Computed values

Within PBE, MoNb (space group Cmmm, no. 65) is found to have a cell volume per atom of 16.8 Å3/atom.

Within LDA, TaVSi4 (space group P2) (+3% biaxial strain in the (001) plane) (remark: doubtful) is found to have an energy difference ΔE with respect to the unstrained lattice of 33.28 meV atom⁻¹.

Within LDA (VWN), Pb2Ni3 (space group R-3m, no. 166) is found to have a density of electronic states g(E) within roughly 0.2 eV on either side of the Fermi level of 0.710 states/eV per atom.

tetragonal Ruddlesden-Popper Sr3Hf2O7 (space group I4/mmm) (+2.4% uniaxial strain along [110], other dimensions held) was studied in PBE, where its conduction-band effective mass equals 0.53 m0.

Measurements on Mg2SnO4 (Fd-3m) at ambient pressure find a density of 4.74 g/cm³. Measurements on Mg2SnO4 (H1_1 (spinel type), Fd-3m) at ambient pressure find a = 8.6 Å (diffraction). normal spinel Mg2SnO4 (space group Fd-3m) (at 10 GPa) was studied in PBEsol, where its cell parameter a equals 8.416 Å, its density ρ equals 5.155 g cm⁻³, its average nearest-neighbour interatomic distance equals 1.973 Å, its min. O–1NN distance equals 1.949 Å, its longest O bond length in the first coordination shell equals 2.034 Å and its dilatation ΔV/V equals -5.630 %.

Within PBEsol, A-La2O3 ((0001) plane strained biaxially by -0.8%) is found to have a softest optical mode frequency at q = 0 (negative if unstable) of 103.7 cm^-1.

Experimentally, unstrained HfBaN2 (P4/nmm) has a smallest direct gap of 2.18 eV (298 K, diffuse reflectance). HfBaN2 (space group R3m, no. 160) ((0001) plane strained biaxially by -1.2%) was studied in HSE06@PBE, where its computed minimum direct band gap equals 3.313 eV.

beta-MnO2 (space group P42/mnm) (-1.5% biaxial strain in the (001) plane) was studied in r2SCAN, where its magnetic moment per atom equals 0.00 μB per atom.

CoAlNi (space group P3m1, no. 156) was studied in SevenNet-0 (machine-learned potential), where its cell volume per atom equals 11.8 Å3/atom.

As measured, V2O3 (R-3c) at ambient pressure has a volume of 9.91 Å³/atom (diffraction). V2O3 (space group R-3m, no. 166) (pressure: 2 GPa) was studied in PBE, where its cell volume per atom equals 17.5 Å3/atom.

ZnCdO2 (space group R3m, no. 160) was studied in PET-OMAD-S (machine-learned potential), where its cell volume per atom equals 13.8 Å3/atom.

In the lab, Al0.75Ga0.25N (alloy, wurtzite, P63mc) shows a band gap of 5.25 eV (film, 300 K, deep-UV photoluminescence). Al3GaN4 (space group Cm, no. 8) (atomic ordering with Cm symmetry) was studied in HSE06@PBE, where its computed VBM–CBM gap equals 4.89 eV.

Within r2SCAN, In6Se7 (space group P21/m, no. 11) is found to have a min. Se–1NN distance of 2.655 Å and a longest Se bond length in the first coordination shell of 3.156 Å.

VTi (space group Pmmn, no. 59) was studied in PBE, where its computed VBM–CBM gap equals 0.00 eV.

erniggliite (Tl2As2SnS6) ((0001) plane strained biaxially by +1.2%) was studied in LDA, where its conduction-band effective mass equals 0.45 m0.

Within PET-OMAD-S+D3(BJ) (machine-learned potential), In2AsSb (space group P-4m2, no. 115) ((100) plane strained biaxially by -0.75%) is found to have a cell volume per atom of 30.0 Å3/atom.

AlTiAs (space group Fdd2, no. 43) ((001) plane strained biaxially by +3.6%) was studied in PET-MAD-S 1.6 (machine-learned potential), where its cell volume per atom equals 16.8 Å3/atom.

Measurements on ZnS (F-43m) find a highest zone-centre phonon of 278 cm⁻¹ (at 16 K, by Raman scattering). Within PBEsol, 4H-ZnS (remark: without LO-TO splitting) is found to have a highest phonon wavenumber at q = 0 (without LO–TO splitting) of 338 cm^-1.

Within GFN1-xTB (tight binding), Ga6P5As (space group Cm) (remark: without LO-TO splitting) is found to have a highest phonon wavenumber at q = 0 (without LO–TO splitting) of 387 cm^-1.

Al3CuPd3Pt (space group P4mm, no. 99) (under biaxial strain of -3.6% in the (100) plane, other dimensions fixed) was studied in r2SCAN, where its density of electronic states g(E) within roughly 0.2 eV on either side of the Fermi level equals 0.300 states/eV per atom and its mean in-plane normal stress in the tension-positive convention equals -16.05 GPa.

Within MACE-MPA-0 (machine-learned potential), Al5GaPAs5 (space group Cm, no. 8) is found to have a ΘD (elastic) of 369.1 K.

SnSi3C2Ge2 (space group Cm, no. 8) was studied in SevenNet-l3i5 (machine-learned potential) (remark: doubtful: it relaxed to a cell whose proportions differ from the given one's by over 8%; without LO-TO splitting), where its highest phonon wavenumber at q = 0 (without LO–TO splitting) equals 738 cm^-1.

Within MACE-MPA-0 (machine-learned potential), Ge3Si3N8 (space group Pm, no. 6) is found to have a ΔEf of -0.61 eV atom⁻¹.

Ge3N4 (space group I-43d, no. 220) was studied in PET-MAD-S 1.6 (machine-learned potential), where its cell volume per atom equals 11.2 Å3/atom.

Ti2VWSi8 (space group C222) (-1% biaxial strain in the (001) plane) was studied in PBE, where its density of electronic states g(E) within roughly 0.4 eV on either side of the Fermi level equals 0.365 states/eV per atom, its energy difference ΔE with respect to the unstrained lattice equals 3.696 meV atom⁻¹ and its mean in-plane normal stress in the tension-positive convention equals -4.208 GPa.

NaCsF2 (space group P4/mmm, no. 123) was studied in HSE06@PBE, where its computed minimum direct band gap equals 6.114 eV.

In experiments on Li2CO3 (C2/c), the optical gap is 7.5 eV (roughly, between 7.1 and 7.6 eV by the onset's assumed shape, at 295 K, by reflection electron energy loss spectroscopy). Within LDA, Li2CO3 (space group C2/m, no. 12) is found to have a computed VBM–CBM gap of 4.34 eV.

TiSiO4 (space group Pmma, no. 51) (in the unit cell of SnSiO4) was studied in r2SCAN (remark: doubtful), where its direction-averaged hole mass mh (harmonic mean) equals 1.402 m0.

Rb2CoNi3F10 (space group P-1) was studied in r2SCAN, where its maximum spin magnetic moment on a single atom equals 2.830 μB.

Within LDA, zinc-blende BaS is found to have an energy relative to the rock-salt phase of 319.6 meV atom⁻¹.

As measured, TiO2 (P42/mnm) has a highest zone-centre phonon of 828 cm⁻¹ (300 K, polarised Raman). Within SevenNet-l3i5 (machine-learned potential), rutile TiO2 (remark: without LO-TO splitting) is found to have a highest phonon wavenumber at q = 0 (without LO–TO splitting) of 757 cm^-1.

When InP (F-43m) is measured, the shear modulus is 34 GPa and the Young's modulus is 86 GPa. Within PET-OMAD-S (machine-learned potential), wurtzite InP is found to have a G_Hill of 29.91 GPa, an E_VRH of 77.56 GPa and an energy difference ΔE with respect to the zincblende phase of 3.19 meV atom⁻¹.